Calculated properties

bismuth sesquioxide (Bi2O3) [P21/c] | DFT (r2SCAN) | dE_g/dP: 12.2 meV/GPa | computed band-gap deformation potential dE_g/d ln V: -0.42 eV | computed logarithmic volume derivative of the minimum direct bandgap: -0.66 eV | bulk modulus B: 34.5 GPa [experimental value: Bi2O3 (alpha, monoclinic, P21/c): bulk modulus = 85.4 GPa (powder, 300 K, high-pressure synchrotron XRD)]